Simulation summary

At the DFT (PBE) level, 2H-SiC (-1.2% isotropic strain within the (101̄0) plane) shows an effective mass of electrons of 0.36 m0. As measured, unstrained SiC (phase not stated) has an electron mass of 0.6 m_e (mean value). At the PBEsol+D3(BJ) level, ordered In₀.₁₂₅Ga₀.₇₅Al₀.₁₂₅N [Cm] (uniaxial strain ∥ [100]: +3%, transverse dimensions constant) shows a directional harmonic mean hole mass ⟨1/mh*⟩⁻¹ of 0.471 m0. According to DFT (PBEsol), Cd2SeS [P63mc] (remark: doubtful) has an εs of 10.9. According to DFT (PBEsol), RuIrO₄ [P4̄2₁m] has a D(E) averaged from about 0.4 eV below to about 0.4 eV above EF of 0.487 states/eV per atom. At the DFT-LDA level, ordered Sn₀.₂₅Ge₀.₇₅Se₀.₇₅Te₀.₂₅ [Pm] (remark: doubtful) shows an effective mass of electrons of 0.23 m0. At the PET-MAD-S 1.6 (machine-learned potential) level, TiSn3O8 [Immm] shows a min. optical phonon freq. at Γ (imag. as negative) of 102.0 cm⁻¹. According to DFT (PBE), Mn₆RuPtN₂ [P4/mmm] (-1.5% isotropic strain within the (001) plane) (remark: doubtful) has a D(E) averaged from about 0.2 eV below to about 0.2 eV above EF of 0.862 states/eV per atom, a spin polarization near EF of 28.56 % and a maximum site-projected spin moment of 3.022 μ_B. According to DFT (PBEsol), cubic perovskite CsPbBr₃ has a theoretical minimum direct energy gap of 1.381 eV. At the MACE-MPA-0 (machine-learned potential) level, K₂HgSnBr₆ [P4/mmm] shows a mean atomic volume of 37.5 Å³ per atom. At the r2SCAN meta-GGA level, Ti₄Al₂CN [P3̄m1] shows a ρ_calc of 4.180 g/cm^3, a ⟨dNN⟩ of 2.278 Å, a lattice parameter a of 3.021 Å, a c of 13.64 Å and an Al-site bond length averaged over the 12 nearest neighbours of 2.935 Å. In experiments on Ti2AlC0.5N0.5 (alloy, hexagonal, P63/mmc), the density is 4.2 g/cm³ (polycrystal, experimental density). According to PET-MAD-S 1.6 (machine-learned potential), Ge2Si9C [P3m1] (remark: without LO-TO splitting) has a highest phonon wavenumber at q = 0 (without LO–TO splitting) of 749 cm⁻¹. At the revPBE level, LaScFe₄ [F4̄3m] shows a D(E) averaged from about 0.2 eV below to about 0.2 eV above EF of 1.075 states/eV per atom, a spin polarization near EF of -27.94 % and a maximum site-projected spin moment of 2.004 μ_B. According to DFT (PBEsol), Pb₂CuTeO₆ [I4/m] has an E_form of -0.99 eV atom⁻¹. At the mBJ level, Pb₃S₂Se [P3̄m1] (-1.6% isotropic strain within the (0001) plane) shows a theoretical energy band gap of 0.58 eV. At the DFT-LDA level, ordered Ba₀.₅Ca₀.₅SnO₃ [P4/mmm] shows a theoretical minimum direct energy gap of 2.000 eV. At the DFT (PBE) level, CaSrTi2O6 [P4/mmm] (at 3 GPa) shows an effective mass of electrons of 0.56 m0. According to DFT (PBEsol), MnFePd₃Ni₃ [P4̄m2] (+0.5% axial strain in the [110] direction) has a magnetic moment per atom of 1.21 μB per atom. According to r²SCAN+D3(BJ), HgBr2 [P42/nmc] (-3% biaxial strain in the (001) plane, other dimensions held) has a strain energy of 8.309 meV per atom and an average in-plane stress (tensile positive) of -1.386 GPa. At the MACE-MPA-0 (machine-learned potential) level, Fe₃Co₂Pt [P3̄m1] (remark: without LO-TO splitting) shows a highest phonon wavenumber at q = 0 (without LO–TO splitting) of 255 cm⁻¹. At the PET-OMat-S (machine-learned potential) level, TaZrCN [P3m1] shows a min. optical phonon freq. at Γ (imag. as negative) of 115.3 cm⁻¹. According to SCAN, Sr2ZrRuO6 [I4/m] (+2% biaxial strain in the (001) plane) has a theoretical energy band gap of 0.00 eV. According to MACE-MPA-0+D3(BJ) (machine-learned potential), SnSi2O6 [C2] (-0.5% uniaxial strain along [100]) has a mean atomic volume of 14.0 Å³ per atom. According to r2SCAN meta-GGA, YLu₃Ni₄Sb₄ [P4̄3m] (at 12 GPa) (remark: without LO-TO splitting) has a highest phonon wavenumber at q = 0 (without LO–TO splitting) of 255 cm⁻¹. At the DFT (PBEsol) level, Ti₃VC₂N₂ [Cm] (-3.6% isotropic strain within the (001) plane) shows a longest V bond length in the first coordination shell of 2.162 Å and an εzz (z normal to the (001) plane) of 2.170 %. At the GFN1-xTB (tight binding) level, NbMo₃S₈ [P6̄m2] (remark: doubtful: it relaxed to a cell whose proportions differ from the given one's by over 8%) shows a mean atomic volume of 17.4 Å³ per atom. At the HSE06@PBE level, ordered Ga₀.₅Al₀.₅Sb [P3m1] shows a theoretical minimum direct energy gap of 1.032 eV. At the DFT (PBE) level, GeCo [Pm3̄m] shows a ρ_calc of 8.689 g/cm^3, a ⟨dNN⟩ of 2.537 Å, a lattice parameter a of 2.930 Å and a Ge-site bond length averaged over the 8 nearest neighbours of 2.537 Å. In the lab, GeCo (Ni3Sn4 type, C2/m) shows a density of 8.24 g/cm³ (pycnometric). According to r2SCAN meta-GGA, FePtNi [P3m1] (-1.5% (0001) biaxial strain, out-of-plane dimension fixed) has a D(E) averaged from about 0.2 eV below to about 0.2 eV above EF of 0.751 states/eV per atom, a mean carrier speed at the Fermi energy of 4.503 10⁵ m/s, a spin polarization near EF of -58.83 % and a maximum site-projected spin moment of 3.062 μ_B. At the vdW-DF2 level, BaSnN3 [Pm-3m] shows a theoretical energy band gap of 0.00 eV. According to r²SCAN+SOC, Y₂InPb₅ [I4/mmm] has a D(E) averaged from about 0.2 eV below to about 0.2 eV above EF of 0.517 states/eV per atom, a Voigt–Reuss–Hill shear modulus of 13.88 GPa, an isotropic Young's modulus in the Voigt–Reuss–Hill (VRH) scheme of 38.39 GPa, an elastic stiffness constant C11 of 77.76 GPa, an elastic stiffness constant C12 of 37.24 GPa and an elastic stiffness constant C13 of 49.10 GPa. According to r²SCAN+rVV10, SnS [F4̄3m] has a mean atomic volume of 33.5 Å³ per atom. As measured, SnS (Pnma) has a volume of 24.54 Å³/atom (diffraction). According to DFT-LDA, InAlO₃ [R3m] (remark: doubtful: it includes the strain energy of another functional's geometry) has an E_form of -2.19 eV atom⁻¹.